O6 Ti2 W1 (C2, monoclinic) was studied in HSE06 (remark: doubtful), where its cell volume per atom equals 20.7 Å^3/atom. MgPb3O4 (P-43m) was studied in PBEsol, where its cell volume per atom equals 18.8 Å^3/atom. Within HSE06, ScMoC2 (P63/mmc) is found to have a cell volume per atom of 10.9 Å^3/atom. Measurements on O2 Ru1 (P42/mnm) find a volume of 10.46 Å³/atom (diffraction). O2 Ru1 (Pa3̄, cubic) was studied in r2SCAN, where its cell volume per atom equals 9.4 Å^3/atom. I6 K1 La1 Na2 (R3, rhombohedral) was studied in WC, where its cell volume per atom equals 41.9 Å^3/atom. Within r2SCAN+D3(BJ), ordered GaSe₀.₅S₀.₅ (P3m1, trigonal) ([11̄00] axis strained uniaxially by +1%) is found to have a cell volume per atom of 23.1 Å^3/atom. Within r2SCAN, Au1 Ni1 Pd1 Sn1 (P3m1, trigonal) is found to have a cell volume per atom of 18.1 Å^3/atom. Within PET-OMAD-S (machine-learned potential), BaSnTe2 (P4/mmm) is found to have a cell volume per atom of 37.0 Å^3/atom. Within AM05, AgRu7 (P4/mmm) is found to have a cell volume per atom of 13.6 Å^3/atom. Within optB88-vdW, Ba2CuO3 (Immm) is found to have a cell volume per atom of 17.3 Å^3/atom. Within PBEsol, Mo1 Nb1 Ta1 W1 (P4mm, tetragonal) is found to have a cell volume per atom of 16.4 Å^3/atom. When ZnSiO3 (C2/c) at ambient pressure is measured, the volume is 11.05 Å³/atom (diffraction). ZnSiO₃ ilmenite (P = 2.5 GPa) was studied in r2SCAN, where its cell volume per atom equals 8.9 Å^3/atom. MgCd4O5 (I-4) was studied in r2SCAN+D4, where its cell volume per atom equals 15.1 Å^3/atom. B2 Cd1 O4 (Cccm, orthorhombic) ([100] axis strained uniaxially by -0.8%) was studied in r2SCAN, where its cell volume per atom equals 9.3 Å^3/atom. Within r2SCAN, chalcopyrite Ga₀.₅Al₀.₅P is found to have a cell volume per atom of 20.4 Å^3/atom. PbCdSnTe3 (P3m1) was studied in PBEsol, where its cell volume per atom equals 30.4 Å^3/atom. Cu1 Ga1 Ir1 Pd1 (F4̄3m, cubic) was studied in optPBE-vdW, where its cell volume per atom equals 14.1 Å^3/atom. Within HSE06, ordered CdS₀.₂Te₀.₈ (I4̄, tetragonal) is found to have a cell volume per atom of 33.1 Å^3/atom. Within rVV10, ordered Zn₀.₂₅Cd₀.₇₅At₂ (P3̄m1, trigonal) is found to have a cell volume per atom of 38.5 Å^3/atom. Within r2SCAN+SOC, Ir2 Rh1 V1 (P4/mmm, tetragonal) is found to have a cell volume per atom of 13.7 Å^3/atom. As1 Cd1 Pd5 (P4/mmm, tetragonal) was studied in PBEsol, where its cell volume per atom equals 15.8 Å^3/atom. Within r2SCAN+SOC, Cu2 Si1 Y1 (P6₃/mmc, hexagonal) is found to have a cell volume per atom of 16.5 Å^3/atom. Within HSE12s, In3 Ta5 (Cmmm, orthorhombic) is found to have a cell volume per atom of 19.0 Å^3/atom. C4 Mo1 Nb2 W1 (P3m1, trigonal) was studied in r2SCAN, where its cell volume per atom equals 10.9 Å^3/atom.